Computed values

Q: What does GGA-PBEsol give for C40 chromium disilicide?
A: The lattice constant a is 4.367 Å, the unit-cell edge length c is 6.316 Å, the density is 5.166 g/cm³ and the average nearest-neighbour interatomic distance is 2.453 Å.
Experimentally, it has a = 4.422, c = 6.351 Å (hexagonal) and a density of 4910 kg/m³ (C40).

Q: What does GGA-PBEsol give for LaPb3Te4 in Pm-3m, no. 221?
A: The bulk modulus B is 46 GPa.

Task: estimate the GGA-PBEsol result for cadmium(II) telluride (CdTe) (+1% biaxial strain in the (001) plane).
Answer: density 5.788 g/cm³, average nearest-neighbour interatomic distance 2.818 Å, minimum first-shell distance around Te 2.818 Å, maximum first-shell bond length around tellurium 2.818 Å and strain along the (001) plane normal -1.356 %
In the lab, unstrained CdTe (F-43m) shows a density of 5.85 g/cm³ (300 K).

Task: estimate the HSE06@PBE result for ordered In0.5Al0.5P in P-4m2, no. 115 (-2.4% uniaxial strain along [100]).
Answer: computed minimum vertical band gap 2.377 eV
Measurements on In0.5Al0.5P (zincblende random alloy, F-43m) find a smallest direct gap of 2.6 eV (film, low-temperature optical absorption).

Task: estimate the GGA-PBEsol result for LuTiRu2 in Fm-3m, no. 225.
Answer: mean atomic volume 15.8 Å³/atom

Q: What does PET-OMAD-S (machine-learned potential) give for K in Im-3m?
A: The mean atomic volume is 70.6 Å³/atom.
Measurements on it find a volume of 72.23 Å³/atom (78 K, diffraction).

Q: What does GGA-PBE give for ordered Ga0.5Al0.5N in R-3m, no. 166 (on the lattice of ScAlN2)?
A: The computed minimum vertical band gap is 2.046 eV.

Q: What does GGA-PBEsol give for Ti2CSn in P63/mmc (on the lattice of Ti2CGe)?
A: The room-temperature resistivity is 9.4 micro-ohm cm.

Task: estimate the r²SCAN result for α-lithium aluminium oxide in R-3m, no. 166 (+3.38% shear strain between [0001] and [1-100]).
Answer: computed bandgap energy 7.42 eV

Task: estimate the LAK result for pyrite-type MgSe2.
Answer: me* 0.68 m0

Q: What does GGA-PBEsol give for aluminium arsenide (AlAs) (at 0.5 GPa)?
A: The lattice constant a is 5.668 Å, the density is 3.716 g/cm³, the average nearest-neighbour interatomic distance is 2.454 Å, the minimum first-shell distance around As is 2.454 Å, the maximum first-shell bond length around arsenic is 2.454 Å and the dilatation ΔV/V is -0.676 %.
Experimentally, AlAs (cubic, F-43m) at ambient pressure has a = 5.66 Å (single crystal, 300 K). Experimentally, AlAs (zincblende, F-43m) at ambient pressure has a density of 3.76 g/cm³.

Task: estimate the PET-OMAD-S (machine-learned potential) result for CdI2-type palladium ditelluride.
Answer: GH 27.99 GPa, isotropic Young's modulus in the Voigt–Reuss–Hill (VRH) scheme 74.77 GPa, elastic constant C11 130.9 GPa, elastic constant C12 52.87 GPa, elastic constant C13 58.11 GPa and elastic constant C33 91.03 GPa

Task: estimate the LDA result for zinc-blende Si0.5Ge0.5 (at 1 GPa).
Answer: mean atomic volume 20.4 Å³/atom

Q: What does revPBE+D3(BJ) give for KH in Fm-3m?
A: The mean atomic volume is 22.2 Å³/atom.
Experimentally, it has a volume of 23.15 Å³/atom (diffraction).

Task: estimate the PBE+D3 result for B2 AuZn in Pm-3m, no. 221.
Answer: D(E) averaged from about 0.2 eV below to about 0.2 eV above EF 0.238 states/eV per atom, Fermi velocity averaged over the Fermi surface 15.24 10⁵ m/s, orientationally averaged unscreened plasma frequency 9.410 eV and (ρλ)_avg over directions 8.271 10⁻¹⁶ Ω m²

Q: What does LDA give for BaAgTeF in P4/nmm?
A: The mean atomic volume is 23.0 Å³/atom.

Task: estimate the GGA-PBEsol result for Ru2RhNi in P3m1, no. 156.
Answer: density 11.82 g/cm³, average nearest-neighbour interatomic distance 2.555 Å, lattice constant a 2.669 Å, unit-cell edge length c 8.283 Å and average distance from the Rh site to its 12 nearest neighbors 2.639 Å

Task: estimate the GGA-PBEsol result for B2 LuCd.
Answer: bulk modulus B 70 GPa

Task: estimate the PET-OMat-S (machine-learned potential) result for B2AsSb in P-4m2, no. 115 (+3% biaxial strain in the (100) plane).
Answer: E_strained − E_unstrained 22.83 meV/atom and ⟨σ∥⟩ (tension positive) 7.244 GPa

Q: What does r²SCAN give for TiZr2NbN4 in P-6m2, no. 187?
A: The bulk modulus B is 279 GPa.

Task: estimate the HSE06@PBE result for B2NP in P-4m2, no. 115.
Answer: computed bandgap energy 1.37 eV

Q: What does PBE+D3 give for ordered CdTe0.5S0.5 in Cm, no. 8 (remark: doubtful: it includes the strain energy of another functional's geometry)?
A: The enthalpy of mixing ΔH_mix from the P63mc end members CdS and CdTe is 39.90 meV/atom.

Q: What does GGA-PBEsol give for CaAlSiH in P3m1, no. 156 (-2% biaxial strain in the (0001) plane)?
A: The bulk modulus B is 64 GPa.

Q: What does GGA-PBEsol give for TaNbSi in P3m1, no. 156?
A: The (ρλ)_avg over directions is 12.36 10⁻¹⁶ Ω m², the basal-plane ρλ is 11.15 10⁻¹⁶ Ω m², the product of resistivity and electron mean free path along the c direction is 15.77 10⁻¹⁶ Ω m², the Poisson's ratio from the Hill-averaged bulk and shear moduli is 0.395, the longitudinal wave velocity of the polycrystalline aggregate is 4.785 km/s and the S-wave velocity of the polycrystalline material is 1.994 km/s.

Q: What does MACE-MPA-0 (machine-learned potential) give for VTiNbN3 in I4mm?
A: The mean atomic volume is 9.8 Å³/atom.

Task: estimate the GGA-PBEsol result for D022 niobium trialuminide in I4/mmm, no. 139 (remark: doubtful).
Answer: phonon-induced electrical resistivity parallel to the basal plane at 300 K 22.31 micro-ohm cm, e-ph resistivity at 300 K (I ∥ c) 19.34 micro-ohm cm, λe-ph 0.066 and electron mean free path (EMFP) at 300 K 43.74 nm

Q: What does GGA-PBEsol give for CuAl3 in P4/mmm, no. 123?
A: The density is 4.076 g/cm³, the average nearest-neighbour interatomic distance is 2.634 Å, the lattice constant a is 2.775 Å, the unit-cell edge length c is 7.643 Å and the average distance from the Cu site to its 12 nearest neighbors is 2.650 Å.

Task: estimate the PET-OMAD-S (machine-learned potential) result for ordered Hf0.25Zr0.75C in Pm-3m, no. 221.
Answer: S-wave velocity of the polycrystalline material 4.169 km/s and θD from the mean sound velocity 591.3 K

Task: estimate the GGA-PBE result for wurtzite magnesium selenide.
Answer: computed bandgap energy 2.55 eV
When MgSe (zincblende, F-43m) is measured, the band gap is 4.0 eV.

Task: estimate the PBE+D3 result for ordered K0.75Li0.25Br in Pm-3m, no. 221.
Answer: formation energy per atom -2.07 eV/atom

Task: estimate the GGA-PBEsol result for NbTaC2 in R-3m.
Answer: density 11.25 g/cm³, average nearest-neighbour interatomic distance 2.219 Å, lattice constant a 3.143 Å, unit-cell edge length c 15.41 Å and average distance from the Nb site to its 6 nearest neighbors 2.232 Å

Q: What does GW (G₀W₀@PBE) give for cubic cadmium difluoride (at 6 GPa)?
A: The computed bandgap energy is 5.66 eV.
Experimentally, CdF2 (Fm-3m) at ambient pressure has a band gap of 8.0 eV (approximate value).